First-principles data

cubic perovskite BaSiO3 (Pm-3m) / HSE06 / volume per atom 10.8 Å³ per atom
hR24-tungsten triboride / r2SCAN+rVV10 / volume per atom 9.1 Å³ per atom
ScNb2O6 (P21/c) / r2SCAN / volume per atom 11.9 Å³ per atom
Ta4Ge4P (P1), no spin / r2SCAN / volume per atom 16.5 Å³ per atom
FeCo14Ge (P4/mmm) / r2SCAN / volume per atom 11.1 Å³ per atom
Mg2BN2Cl (C2/c) / r2SCAN / volume per atom 14.9 Å³ per atom; vs experimental value: Mg2BN2Cl (Pbca): volume 14.26 Å³/atom (diffraction)
Pb5Nb3O12F (P63/m) / r2SCAN / volume per atom 17.3 Å³ per atom
MgGaAlTe4 (I-4) / r2SCAN / volume per atom 32.8 Å³ per atom
ordered Cd0.25Zn0.75S (P-43m) / r2SCAN / volume per atom 20.9 Å³ per atom
Ba3MnNb2O9 (P-3m1) / r2SCAN / volume per atom 14.0 Å³ per atom; vs experimental value: volume 13.93 Å³/atom (diffraction)
K3Si(NO3)F6 (P63/mmc) / r2SCAN+rVV10 / volume per atom 13.2 Å³ per atom
ScGeTe3 (R-3) / r2SCAN+rVV10 / volume per atom 31.1 Å³ per atom